Computed values

When Ge$_3$C [P$\bar{4}$m2] is calculated with GFN1-xTB (tight binding) (remark: without LO-TO splitting), the ω$_{max}$(Γ) is 442 cm⁻¹.

We ran PET-OMat-S (machine-learned potential) on HfZrNi$_2$Al$_2$ [P$\bar{6}$2m] (remark: without LO-TO splitting) and found that its ω$_{max}$(Γ) is 354 cm⁻¹.

When CuPt-ordered InP$_{0.5}$As$_{0.5}$ [R3m] (-0.5% uniaxial strain along [0001]) is calculated with PBE+D3(BJ) (remark: without LO-TO splitting), the ω$_{max}$(Γ) is 305 cm⁻¹.

When Ru2Ni2SiGe3 [Pm] is calculated with PET-OMat-S (machine-learned potential) (remark: without LO-TO splitting), the ω$_{max}$(Γ) is 369 cm⁻¹.

We ran MACE-MPA-0 (machine-learned potential) on ScGa$_2$AlS$_6$ [R3] (remark: without LO-TO splitting) and found that its ω$_{max}$(Γ) is 342 cm⁻¹.

When MgCd$_2$Te$_3$ [I$\bar{4}$m2] is calculated with DFT-PBE (remark: without LO-TO splitting), the ω$_{max}$(Γ) is 252 cm⁻¹.

When alpha-PtO$_2$ [P$\bar{3}$m1] (+3.6% biaxial strain in the (0001) plane, other dimensions held) is calculated with PET-MAD-S 1.6+D3(BJ) (machine-learned potential) (remark: without LO-TO splitting), the ω$_{max}$(Γ) is 535 cm⁻¹. As measured, unstrained PtO2 (α, P-3m1) has a highest zone-centre phonon of 560 cm⁻¹ (Eg, highest of Raman-active modes only, Raman scattering).

When RuNi2Sn [Fm-3m] is calculated with MACE-MPA-0 (machine-learned potential) (remark: without LO-TO splitting), the ω$_{max}$(Γ) is 182 cm⁻¹.

When CSi$_9$ [I$\bar{4}$] is calculated with PET-OMat-S (machine-learned potential) (remark: without LO-TO splitting), the ω$_{max}$(Γ) is 673 cm⁻¹.

We ran rigid-ion Morse (force field) on Mg4GeSnO8 [P3m1] (remark: without LO-TO splitting) and found that its ω$_{max}$(Γ) is 880 cm⁻¹.

We ran RPBE on Ti2SiGe [C2/m] (+2.4% biaxial strain in the (001) plane) (remark: without LO-TO splitting) and found that its ω$_{max}$(Γ) is 360 cm⁻¹.

We ran PET-OMat-S (machine-learned potential) on KEuPd5Ag5 [Cmm2] (remark: without LO-TO splitting) and found that its ω$_{max}$(Γ) is 225 cm⁻¹.

When TiW [Pm$\bar{3}$m] (-2.4% uniaxial strain along [111]) is calculated with SevenNet-0 (machine-learned potential) (remark: without LO-TO splitting), the ω$_{max}$(Γ) is 183 cm⁻¹.

We ran MACE-MPA-0 (machine-learned potential) on Ga5SbP2As4 [R3] (remark: without LO-TO splitting) and found that its ω$_{max}$(Γ) is 320 cm⁻¹.

We ran PET-OMat-S+D3(BJ) (machine-learned potential) on NaNdS$_2$ [R$\bar{3}$m] (+1% biaxial strain in the (0001) plane) (remark: without LO-TO splitting) and found that its ω$_{max}$(Γ) is 259 cm⁻¹.

When ordered Na$_{0.8}$Li$_{0.2}$Br [I4/mmm] (+1% uniaxial strain along [001]) is calculated with DFT-PBE (remark: without LO-TO splitting), the ω$_{max}$(Γ) is 218 cm⁻¹.

We ran DFT-PBE on BaFCl [F$\bar{4}$3m] (on the lattice of SrFCl) (remark: without LO-TO splitting) and found that its ω$_{max}$(Γ) is 256 cm⁻¹.

When NiAs-type PtSn [P63/mmc] is calculated with CHGNet 0.3.0 (machine-learned potential) (remark: doubtful: it relaxed to a cell whose proportions differ from the given one's by over 8%; without LO-TO splitting), the ω$_{max}$(Γ) is 112 cm⁻¹.

We ran DFT-PBEsol on ZnCr$_2$O$_4$ [Fd$\bar{3}$m] (-2.4% biaxial strain in the (001) plane) (remark: not the ground state; without LO-TO splitting) and found that its ω$_{max}$(Γ) is 679 cm⁻¹. When unstrained ZnCr2O4 (cubic spinel, Fd-3m) is measured, the highest zone-centre phonon is 688 cm⁻¹ (single crystal, 300 K, Raman scattering).

When Si$_3$C$_5$ [P$\bar{4}$3m] (-1.5% biaxial strain in the (001) plane) is calculated with DFT-PBE (remark: without LO-TO splitting), the ω$_{max}$(Γ) is 907 cm⁻¹.

We ran rigid-ion Morse (force field) on cubic BaTiO3 [Pm-3m] (+1% uniaxial strain along [110]) (remark: without LO-TO splitting) and found that its ω$_{max}$(Γ) is 643 cm⁻¹. Experiment gives unstrained BaTiO3 (tetragonal perovskite, P4mm) a highest zone-centre phonon of 520 cm⁻¹ (powder, 300 K, Raman spectroscopy).

We ran PET-OMAD-S (machine-learned potential) on TiHfCN [P4/mmm] (-1.6% uniaxial strain along [001]) (remark: without LO-TO splitting) and found that its ω$_{max}$(Γ) is 645 cm⁻¹.

When In$_6$AsSb$_5$ [Cm] is calculated with PET-MAD-S 1.6 (machine-learned potential) (remark: without LO-TO splitting), the ω$_{max}$(Γ) is 199 cm⁻¹.

When MgCd2Zn3O6 [P3m1] is calculated with PET-OMat-S (machine-learned potential) (remark: without LO-TO splitting), the ω$_{max}$(Γ) is 576 cm⁻¹.